tetragonal Mn$_{3}$B$_{2}$ (space group #127) | r2SCAN meta-GGA | density of states within about 0.2 eV of the Fermi level: 0.539 states/eV per atom | spin polarisation near the Fermi level: 48.62 % | largest spin moment on one atom: 2.076 μB
Cu4Sb4SeS3Te4 (space group Pm) | rev-vdW-DF2 | mean distance from Se to its 3 nearest neighbours: 2.807 Å | mean distance from S to its 3 nearest neighbours: 2.688 Å
cubic ULa$_{3}$As$_{4}$ (space group #221) | GGA-PBEsol | volume: 27 Å³ per atom
Cd2HgS2Se (space group Imm2), (010) surface, 6.3 Å film | HSE06 hybrid DFT | electron affinity: 4.0 eV
orthorhombic Ni$_{5}$Mg (space group #65) | EAM (force field) | volume: 13 Å³ per atom
chalcopyrite zinc silicon phosphide (space group #122), substitutional Sn impurity at the Si site ($\mathrm{Sn_{Si}}$), 10% Sn substitution | evGW@r2SCAN | computed widest gap near the Fermi level: 2.080 eV | computed gap between filled and empty levels: 2.080 eV [observed: undoped ZnSiP2 (chalcopyrite, I-42d): band gap = 2.07 eV (pseudodirect)]
cubic ZnCa$_{3}$N (space group #221) | r2SCAN meta-GGA | density of states within about 0.4 eV of the Fermi level: 0.586 states/eV per atom
tetragonal Pt$_{2}$Fe (space group #139), (001) surface plane, 5.7 Å thin film | MS-B86bl | density of states within about 0.2 eV of the Fermi level: 0.694 states/eV per atom | spin polarisation near the Fermi level: -24.97 % | largest spin moment on one atom: 3.244 μB
Rb2SrZn2S4 (space group C2/m) | MACE-MPA-0 (machine-learned potential) | formation energy: -1.2 eV per atom
monoclinic Y$_{4}$Se$_{3}$STe$_{2}$ (space group #5) | GGA-PBEsol | mean electronic relative permittivity: 7.946 | long-wavelength refractive index (mean over directions): 2.819
W3MoRu12 (space group Pmm2), neutral Ru vacancy (site 5 of 8), 32-atom cell | r2SCAN+SOC | density of states within about 0.4 eV of the Fermi level: 0.947 states/eV per atom
orthorhombic K$_{2}$RbI$_{3}$ (space group #71), substitutional Ba impurity at the K site ($\mathrm{Ba_{K}}$), sublattice concentration 1/10 | PBEsol+D3 (remark: doubtful: it includes the strain energy of another functional's geometry) | substitution energy: 1.0 eV
rhombohedral Y$_{8}$Ge$_{3}$PS$_{4}$ (space group #166), neutral native Y interstitial ($\mathrm{Y_{i}}$), 32-atom host supercell, chemical potentials taken from the elemental phases | HSE06 hybrid DFT (remark: doubtful: it includes the strain energy of another functional's geometry) | formation energy: 4.4 eV
ZnPd$_{2}$Sc$_{3}$, (110)-oriented film, thickness ~9 Å, Au replacing the outermost Pd atoms | GGA-PBEsol | density of states within about 0.2 eV of the Fermi level: 0.905 states/eV per atom
orthorhombic TaTi$_{2}$Si$_{6}$ (space group #21), (001) surface plane, 13.1 Å thin film | optB86b-vdW | density of states within about 0.2 eV of the Fermi level: 0.553 states/eV per atom
tetragonal Al$_{3}$Mn (space group #136) | DFT-LDA | computed band gap: 0.0 eV [observed: Al3Mn (phase not stated): band gap = 0 eV (metallic, no gap)]
orthorhombic Bi$_{2}$Pd$_{4}$Hf$_{3}$Sb$_{2}$ (space group #42), neutral Sb-site vacancy ($\mathrm{V_{Sb}}$), 33-atom host supercell, chemical potentials taken from the elemental phases | TM (remark: doubtful: it includes the strain energy of another functional's geometry) | formation energy: 4.7 eV
rhombohedral Al$_{2}$AsSb (space group #166), neutral H interstitial ($\mathrm{H_{i}}$), 28-atom host supercell, chemical potentials taken from the elemental phases | GAM (remark: doubtful: it includes the strain energy of another functional's geometry) | formation energy: 1.0 eV
hexagonal CdBaOSe (space group #186) | DD-RSH-CAM | computed widest gap near the Fermi level: 3.309 eV | computed gap between filled and empty levels: 3.309 eV
SrBiSe2F (space group P4/nmm) | HISS | computed smallest direct gap: 1.132 eV | hole mass (harmonic mean over directions): 0.153 m_e
rhombohedral HgNaF$_{3}$ (space group #161), neutral Na-site vacancy ($\mathrm{V_{Na}}$), 40-atom host supercell, chemical potentials taken from the elemental phases | MACE-MPA-0 (machine-learned potential) | formation energy: 4.7 eV
monoclinic CrLiBr$_{4}$ (space group #10), free-standing 2D crystal, 1L | TASK | ionization potential: 6.8 eV
ceria (CeO$_{2}$), substitutional Si impurity at the O site ($\mathrm{Si_{O}}$), sublattice concentration 1/32 | GGA-PBEsol | computed widest gap near the Fermi level: 1.268 eV | computed gap between filled and empty levels: 0.000 eV [observed: undoped CeO2 (fluorite, Fm-3m): band gap = 3.25 eV (powder, diffuse reflectance)]
cubic MgSrCs$_{2}$Br$_{6}$ (space group #225), substitutional La impurity at the Sr site ($\mathrm{La_{Sr}}$), 25% La substitution | WC (remark: doubtful: the moment doesn't fit the electron count, so bands are partly filled on this k-mesh) | computed widest gap near the Fermi level: 3.878 eV | computed gap between filled and empty levels: 0.000 eV